Simulation summary

We ran GGA-PBEsol on IrCu5Al4 (C2/m) and found that its V/N is 14 Å^3/atom.
When RbFe2As2 (I4/mmm) is calculated with GGA-PBEsol, the V/N is 20 Å^3/atom.
When RhAl (R-3m) is calculated with rVV10, the V/N is 14 Å^3/atom.
When HfTiV2Si8 (Cm) is calculated with r2SCAN+D3(BJ), the V/N is 14 Å^3/atom.
When Sr2ZrNbO6 (Fm-3m) is calculated with MACE-MPA-0 (machine-learned potential), the V/N is 14 Å^3/atom.
We ran DFT-LDA on BeGeAs2 (R3m) and found that its V/N is 19 Å^3/atom.
We ran rigid-ion Morse (force field) on SnTiO4 (Pmn21) and found that its V/N is 11 Å^3/atom.
When Cu2SeSO8 (Amm2) is calculated with MACE-MPA-0 (machine-learned potential), the V/N is 12 Å^3/atom.
We ran PET-OMat-S (machine-learned potential) on Ga2In2AsSb3 (Cm) and found that its V/N is 31 Å^3/atom.
We ran GGA-PBE on TaIn3 (Fm-3m) and found that its V/N is 23 Å^3/atom.
We ran GGA-PBEsol on CaMg3H8 (Immm) and found that its V/N is 11 Å^3/atom.
We ran rev-vdW-DF2 on matlockite-type PbFBr and found that its V/N is 22 Å^3/atom. In experiments on it, the volume is 22.10 Å³/atom (diffraction).
We ran PET-OMat-S (machine-learned potential) on ordered In0.125Ga0.375Al0.5 (Pm) and found that its V/N is 19 Å^3/atom.
When mixed-valence perovskite CsAuBr3 is calculated with GGA-PBEsol, the V/N is 33 Å^3/atom.
We ran r2SCAN meta-GGA on CaSi2 (Fddd) and found that its V/N is 21 Å^3/atom. In the lab, CaSi2 (P-3m1) shows a volume of 22.25 Å³/atom (diffraction).
When CoNiAsI (P3m1) is calculated with rev-vdW-DF2, the V/N is 20 Å^3/atom.